DFT results

- copper(II) gallate (CuGa₂O₄) (space group Pmma): r2SCAN+U maximum on-site magnetic moment 0.69 μB, magnetization 0.00 T, ferromagnetic stabilization energy relative to the lowest competing magnetic order -27 meV per magnetic atom
- Ca₄SiO₂ (space group Cmmm): r2SCAN enthalpy of formation -1.82 eV per atom
- SrBiCdFeO6 (space group Pc): r2SCAN+U V/N 12.7 Å³/atom
- NiIr₆Ge₁₄ (space group Im3̄m): r2SCAN V/N 15.9 Å³/atom
- Ca₃ScAlSb₄ (space group R3c): r2SCAN+rVV10 crystallographic density Dx 4.32 g cm⁻³, E_hull (compound itself excluded from the hull) 59 meV/atom, atomisation energy per atom 3.85 eV per atom
- Ni₂Ga₂O₅ (space group I2₁2₁2₁): r2SCAN+U crystallographic density Dx 6.26 g cm⁻³, E_hull (compound itself excluded from the hull) 21 meV/atom
- CuPt₂ScO₆ (space group P1̄): r2SCAN V/N 11.2 Å³/atom
- CoThCl₆ (space group P2₁/c): r2SCAN+U+rVV10 maximum on-site magnetic moment 2.59 μB, magnetization 0.00 T, ferromagnetic stabilization energy relative to the lowest competing magnetic order -10 meV per magnetic atom
- VMo₂Cr (space group Pmna): r2SCAN magnetic moment per atom 0.00 Bohr magnetons per atom
- CsMn2P2 (space group I4/mmm): r2SCAN V/N 24.4 Å³/atom; vs measured: volume = 23.87 Å³/atom (diffraction)
- 3R-silver ferrite: r2SCAN+U enthalpy of formation -1.17 eV per atom
- Mg2Ga2O3 (space group Pm): r2SCAN enthalpy of formation -2.15 eV per atom
- Ba₂HfO₄ (space group I4/mmm): r2SCAN K0 120 GPa
- YMo6Se8 (space group R-3): r2SCAN+DMFT at 600 K with a fixed double counting smaller of the magnetic-ion shares of the valence and conduction band edge states in DMFT, taken as 0 when no gap exists or a wide band sets it 0.00 %
- MoO2 (space group Pbcn): r2SCAN+U magnetic moment per atom 0.67 Bohr magnetons per atom
- Rb₂SrBeH₆ (space group Pmc2₁): r2SCAN enthalpy of formation -0.41 eV per atom
- Be₄SiP₄ (space group P4̄3m): HSE06 theoretical E_gap 0.00 eV
- LaRuSiO₅ (space group P2₁), non-spin-polarized: r2SCAN enthalpy of formation -2.62 eV per atom
- Ba₂Y₂S₅ (space group P2₁/m): HSE06 theoretical E_gap 2.18 eV
- Mn₂BN (space group P6̄m2): r2SCAN V/N 7.9 Å³/atom
- arsenic selenide (As₂Se₃) (space group C2/m), (401̄)-oriented surface: r2SCAN surface energy σ 0.10 J m-2
- K₄NaBi₁₁Fe₁₂O₃₈ (space group F4̄3m): HSE06+D3 magnetic moment per atom 0.00 Bohr magnetons per atom
- PtMoTe₄ (space group P2₁/m): r2SCAN+rVV10 enthalpy of formation -0.32 eV per atom
- ScNi₃H(0001) slab (space group P6₃/mmc), non-spin-polarized: r2SCAN surface energy σ 1.74 J m-2
- MoRh₈ (space group P6̄m2): anisotropic Eliashberg theory in r2SCAN superconducting transition temperature from anisotropic Eliashberg theory with the r2SCAN functional 1.0 K
- NbNi₃Se₅ (space group P4/mmm): r2SCAN+rVV10 V/N 17.0 Å³/atom
- Fe8Rh3Pd (space group P4/mmm): r2SCAN+DMFT at 600 K with a fixed double counting smaller of the magnetic-ion shares of the valence and conduction band edge states in DMFT, taken as 0 when no gap exists or a wide band sets it 0.00 %, DMFT average long-lived local moment per Fe atom 2.42 μB
- gallium(III) oxide (Ga₂O₃) (space group C2/m): r2SCAN crystallographic density Dx 4.78 g cm⁻³, E_hull (compound itself excluded from the hull) 205 meV/atom, atomisation energy per atom 4.72 eV per atom; vs measured: Ga2O3 (α, R-3c): density = 6.44 g/cm³ (X-ray density); Ga2O3 (β, monoclinic, C2/m): cohesive energy = 4.9031 eV per atom (0 K)
- Cu₈Bi (space group Pmma): r2SCAN enthalpy of formation 0.15 eV per atom
- bismuth niobate (BiNbO₄) (space group Cc): r2SCAN crystallographic density Dx 5.57 g cm⁻³, E_hull (compound itself excluded from the hull) 112 meV/atom, atomisation energy per atom 5.54 eV per atom; vs measured: BiNbO4 (phase not stated): density = 7.297 g/cm³ (from XRD lattice parameters)
- La₂MgMnO₆ (space group R3̄): r2SCAN+U V/N 11.7 Å³/atom
- SrNiC (space group P1̄): r2SCAN magnetic moment per atom 0.00 Bohr magnetons per atom